DFT results

Compound, Symmetry, System, Functional, Remark, Result, measured
CuAl2-type Ta2Ni, "I4/mcm, no. 140", -, r2SCAN+rVV10, -, magnetization M 0.0 μB/atom, -
double perovskite Sr2NdTaO6, -, -, HSE06, 4f levels left out, calculated smallest direct gap 5.44 eV; bandgap calculated with spin–orbit coupling (SOC) 5.23 eV, -
stannite CuZn2GaS4, -, -, HSE06, -, calculated smallest direct gap 2.69 eV; bandgap calculated with spin–orbit coupling (SOC) 2.68 eV, -
kurgantaite (SrCaB5O9Cl·H2O), -, -, HSE06, -, magnetization M 0.0 μB/atom, -
K3VO4, "I-42m, no. 121", -, HSE06, -, E_form -2.2 eV/atom, -
Mn9Co8CuAl18, "C2/m, no. 12", -, r²SCAN, -, maximum local magnetic moment 2.97 Bohr magnetons; Js 0.58 T; Fermi-level spin polarization magnitude 20 %; min(E_non-FM) − EFM 34 meV per magnetic atom, -
AlTi2O5, "Cmcm, no. 63", -, r2SCANh, -, calculated band gap 0.9 eV, -
CsPt, "P63/mmc, no. 194", (10-10) face, r²SCAN, -, work function Φ 1.4 eV, -
Zr7VPd16Ga8, "Fm-3m, no. 225", without spin polarization, r²SCAN, -, theoretical density 9.43 g cm⁻³; cohesive energy 4.84 eV/atom; DOS at the Fermi level 0.665 per eV per atom, -
IrZnIn, "Pnma, no. 62", -, r²SCAN, -, mean atomic volume 17 Å³ per atom, -
Zn2InSb5, "Cm, no. 8", (11-1) face, RPBE, perhaps lowered by a distortion, surface energy γ 0.1 J/m², -
B-Ta2O5, C2/c, -, HSE06, -, mean atomic volume 12 Å³ per atom, Ta2O5 (Pmmm): volume = 12.73 Å³/atom (diffraction)